Computed values

Compound, Symmetry, System, Functional, Remark, Result
ReW7CuSr23O48, P1, -, r²SCANh, -, calculated density 6.12 g/cm³; decomposition energy ΔEd (compound minus competing phases) 16 meV/atom
CaSr2Li2Na2Si2N6, P1, (1-10) surface plane, r2SCAN, may be polar, E_surf 0.86 J m-2
CrMn2SbO6, R3, -, r²SCAN+U, -, magnetic moment per atom 0.00 Bohr magnetons per atom
V4Ca4Na5O17, I-4, -, r²SCAN+U, -, heat of formation -2.67 eV/atom
SrB2C2, I4/mcm, -, HSE06, -, heat of formation -0.30 eV/atom
RhScO3, P21/c, -, r2SCAN, -, heat of formation -2.29 eV/atom
AuCuTi2Si2, Pmn21, -, r2SCAN, -, magnetic moment per atom 0.00 Bohr magnetons per atom
NbRhCa2O6, P21/c, -, r²SCANh, -, calculated Eg^dir 2.34 eV; calculated energy gap including spin-orbit interaction 2.28 eV; calculated density 5.32 g/cm³; decomposition energy ΔEd (compound minus competing phases) -3 meV/atom
SrSi4O9, P21, -, PBE0, -, heat of formation -2.97 eV/atom
Ti3BaN4, P4/nmm, -, r2SCAN, -, incompressibility 142 GPa
Al2MgLi2S5, P21, -, HSE06, -, calculated band gap 4.99 eV
Au2Ta9, R-3m, (0001) surface plane, r2SCAN, -, E_surf 2.19 J m-2
Cs2TaNiAs2, P-4m2, -, r²SCAN+rVV10, -, heat of formation -0.48 eV/atom
Ta2Ba4K3Cs3O12, C2/m, wavelength: 589, HSE06, -, "index of refraction at λ = 589 nm (HSE06) 1.90; birefringence Δn (λ = 589 nm, HSE06 bands) 0.038"
Tc2TlO8, P-1, -, G0W0 with the Bethe-Salpeter equation (from r²SCAN), -, lowest direct exciton energy (G0W0+BSE) 3.04 eV; calculated exciton binding energy included in the optical gap 0.94 eV
Nb4N5, I4/m, "neutral vacancy on the N sublattice, nitrogen chemical potential at its upper limit", r2SCAN, -, defect formation enthalpy ΔHf 2.44 eV
Ir2Ru4Pt3Cu3O24, P2, -, r2SCAN, -, magnetic moment per atom 0.00 Bohr magnetons per atom
In2TlF7, C2/m, -, r2SCAN, -, ε∞ (r2SCAN) 2.68
SnBeMg15Si15As24P8, P1, -, r²SCANh, -, calculated band gap 1.76 eV
GaAsO4, I41md, -, HSE06, -, calculated band gap 2.38 eV
Sr3SbBr3, I4132, -, r2SCAN, -, magnetic moment per atom 0.00 Bohr magnetons per atom
Mo2TaRuSc17O36, P1, -, r2SCAN, -, heat of formation -3.42 eV/atom
AgRb2SbTe4, Fddd, -, r²SCAN+rVV10, -, calculated band gap 0.00 eV
Al4BeMgCuLi3Se2S8, P1, -, HSE06, -, calculated band gap 4.11 eV
HfTe, I41md, -, r²SCAN+rVV10, -, magnetic moment per atom 0.00 Bohr magnetons per atom
Ir2Cs2P2Cl, I4/mmm, -, r²SCAN+rVV10, -, incompressibility 56 GPa
MoIrB, P63mc, -, r2SCAN, -, incompressibility 307 GPa
Cd6Cs2S7, P42nm, (110) surface plane, r²SCAN+rVV10, -, E_surf 0.46 J m-2
WCu3KS4, P2, -, HSE06, -, calculated Eg^dir 0.84 eV
Gd3NTe3, P21/c, -, r²SCAN+rVV10, -, calculated density 7.17 g/cm³; decomposition energy ΔEd (compound minus competing phases) -5 meV/atom; atomization energy per atom 5.34 eV/atom
SnCrF7, Imma, -, r2SCAN, -, site magnetic moment (max.) 2.39 Bohr magnetons; Js 0.00 T; min(E_non-FM) − EFM -6 meV per magnetic atom
Cd2Ag2P3S9, R32, -, "a hybrid's calculation of manganese's light (HSE06 ΔSCF on r²SCAN+U's structure, scaled to measurement)", -, Eem(Mn²⁺) 1.45 eV